compound, space group, system, functional, result, measured
BeIn6As4Se4, "P-42m, #111", -, r2SCAN+rVV10, formation energy -0.53 eV/atom, -
SrMo2O4, "P-1, #2", -, HSE, computed electronic band gap 1.67 eV, -
LaAlN2, "P31, #144", -, HSE, magnetic moment 0.00 μ_B/atom, -
GaRhSe3, "R3m, #160", -, r2SCAN+rVV10, shear modulus G 28 GPa; E 71 GPa, -
CaPbSe2, "P4/mmm, #123", -, perturbation theory (r2SCAN), ε∞ (AMSET input) 10.8, -
TiMn2, P63/mmc, -, r²SCAN, shear modulus G 93 GPa; E 206 GPa, Young's modulus 217 GPa (micro-indentation at room temperature)
InAl3As4, "P-43m, #215", (110) face, r2SCAN+rVV10, specific surface energy 0.90 J/m^2, -
Pd19Pt2Au6O30, C2/m, -, "Meep, on r2SCAN", polarization extinction ratio (PER) of the wire grid at 193 nm 28.6 dB; 193 nm transmittance as a wire-grid polarizer 27 %, -